Calculated properties

ZrTi3O8 (P2/m), neutral O vacancy (site 2 of 4), 48-atom cell, from the pure elements; WC (remark: doubtful: it includes the strain energy of another functional's geometry); formation energy: 5.1 eV
CdHfO3 (Cm), neutral Hf vacancy (7-fold site), 30-atom cell; PBE (remark: doubtful); net spin moment of the cell: 2 μB; largest spin moment on one atom: 0.409 μB
ordered W0.5Mo0.5Te2 (No. 8); LDA; computed band gap: 0.8 eV
In2AlGaO6 (No. 146); SevenNet-0 (machine-learned potential); volume: 11 Å³ per atom
VCl3, isolated sheet; r²SCAN (remark: doubtful); density of states within about 0.4 eV of the Fermi level: 0.226 states/eV per atom; spin polarisation near the Fermi level: 100 %
Ga3PSb2 (No. 44), (010) surface, 19.0 Å slab; PET-OMat-S (machine-learned potential); surface energy: 0.4 J/m²
SnSi2CGe2 (No. 44), (100) surface, 5.4 Å slab; PBEsol; surface energy: 0.8 J/m²
Zr2Ir (No. 140); r²SCAN; density of states within about 0.2 eV of the Fermi level: 0.978 states/eV per atom
Sc2AlIn3N6 (No. 10); TPSS; electron effective mass: 0.13 electron masses
Ti, (10-10)-cut slab, around 13 Å in thickness; LDA; density of states within about 0.2 eV of the Fermi level: 1.277 states/eV per atom
SnSSe, neutral Se-on-S antisite (site 2 of 3) in a sheet, 27-atom cell; HSE06; computed widest gap near the Fermi level: 1.718 eV; computed gap between filled and empty levels: 1.718 eV
Bi2Te2S, neutral vacancy on the tellurium sublattice in a sheet, 35 atoms per supercell; PBE; height between the outermost atoms: 7.132 Å; mean outward shift of the defect site's first shell of neighbours: -0.154 Å; largest shift of a host atom: 0.370 Å
ordered Hf0.5Ti0.5O2 (No. 12), (100) surface, 10.3 Å slab; PBEsol; electron affinity: 3.8 eV
calcite-type InBO3, neutral vacancy on the indium sublattice, 40 atoms per supercell; LDA; computed widest gap near the Fermi level: 2.818 eV; computed gap between filled and empty levels: 0.000 eV; vs measured: undoped InBO3 (calcite type, R-3c): band gap 5.3 eV (powder)
ordered Ge0.5Si2.5N4 (No. 166); PBEsol; computed widest gap near the Fermi level: 2.269 eV; computed gap between filled and empty levels: 2.269 eV
PbAl2SnO6 (R3); MACE-MPA-0+D3(BJ) (machine-learned potential); bulk modulus: 167 GPa
ordered Hf0.5Zr0.5O2 (No. 88), (110) surface, 7.1 Å slab; RPBE; computed smallest direct gap: 3.716 eV
LiGaS2 (No. 31), (100) surface, 17.1 Å slab; r²SCAN; electron affinity: 3.7 eV
AlB2P3 (Cmc21), (110) surface, 5.2 Å film; PBE0@PBE; computed smallest direct gap: 2.508 eV
AgAuY2O4 (P-6m2), Sn substituting for Y, 1 in 8; PW91 (remark: doubtful: it includes the strain energy of another functional's geometry); substitution energy: 6.2 eV
Zr3NbC4 (R-3m), (11-20) surface, 6.6 Å film; r²SCAN; work function: 3.2 eV
corundum-type In2O3 (No. 167), (0001) surface, 9.7 Å slab; MACE-MPA-0 (machine-learned potential); surface energy: 1.1 J/m²
In (No. 194), substitutional tin dopant (site 2 of 2), 25% Sn doping; PBE+D3(BJ); density of states within about 0.4 eV of the Fermi level: 0.461 states/eV per atom
zincblende ZnSe, (110) surface, 12.0 Å slab; HSE06@PBE; electron affinity: 3.6 eV; vs measured: electron affinity 4.12 eV ((110) face, photoemission ionisation energy minus band gap)
ordered Si1.5Ge0.5C (No. 119), phosphorus atom occupying a carbon lattice site, 1 in every 10 substituted; LDA (remark: doubtful: it includes the strain energy of another functional's geometry); substitution energy: 0.5 eV
H4MnO2Cl2 (C2/m); PBE; formation energy: -1.0 eV per atom; vs measured: formation enthalpy -261 kcal/mol (298 K)
Mg2Zn3Te5 (Imm2); PBEsol; lattice constant a: 4.377 Å; lattice constant b: 21.96 Å; lattice constant c: 6.256 Å; density: 4.876 g/cm³; mean distance to the nearest neighbour: 2.662 Å; shortest distance between two atoms: 2.635 Å
Zn, (10-10)-cut slab, ~12 Å thick, outermost Zn replaced by Ga; PBE; computed band gap: 0.0 eV
LaGa6 (No. 125); LDA (remark: doubtful); density of states within about 0.4 eV of the Fermi level: 0.147 states/eV per atom
In2AlAs3 (No. 119), (100) surface, 6.3 Å slab; PBEsol; electron affinity: 4.8 eV
BeCl2 (No. 164), isolated sheet, 1 layer thick; PBE+D3(BJ); ionization energy: 7.6 eV
t-BaSnF4, indium atom occupying a tin lattice site, 1 in every 4 substituted; LDA; computed widest gap near the Fermi level: 1.884 eV; computed gap between filled and empty levels: 0.273 eV